Calculated properties

Calculations on tetragonal Nb4Sn3 in I4/mmm with PBEsol yield a volume of 19 Å³/atom.

Calculations on tetragonal Ba4Zr3S10 in I4/mmm (-3% [110] uniaxial strain) with r2SCAN+SOC yield a volume of 26 Å³/atom.

With r2SCANh, we obtain for CdPb4SeTe4 in Imm2 a volume of 34 Å³/atom.

With optPBE-vdW, we obtain for tetragonal PbCdF4 in P4/mmm a volume of 16 Å³/atom.

With PBEsol, we obtain for monoclinic La8Sb3As2S3 in C2/m (+1% [001] uniaxial strain) a volume of 29 Å³/atom.

Calculations on hexagonal Lu6MnAs2 in P-62m with PBEsol yield a volume of 22 Å³/atom.

With LDA, we obtain for monoclinic C4H12Br4CuN2 in C2/c (under 9 GPa pressure) a volume of 9 Å³/atom.

Calculations on Ni10AlGaAs2 in I4/mmm with SevenNet-l3i5 (machine-learned potential) yield a volume of 12 Å³/atom.

Experiment gives CuInTe2 (I-42d) a volume of 29.33 Å³/atom (diffraction). With r²SCAN, we obtain for orthorhombic CuInTe2 in Pmn21 a volume of 30 Å³/atom.

With HISS, we obtain for rhombohedral Sr4IrAg3 in R-3m a volume of 29 Å³/atom.

With SevenNet-0 (machine-learned potential), we obtain for tetragonal MnFeNi4Ga2 in P4/mmm (+1% [001] uniaxial strain) a volume of 12 Å³/atom.

In the lab, unstrained As2S3 (P21/c) shows a volume of 23.14 Å³/atom (diffraction). With MACE-MPA-0+D3(BJ) (machine-learned potential), we obtain for orpiment (As2S3) in P21/c (-1.2% [001] uniaxial strain) a volume of 22 Å³/atom.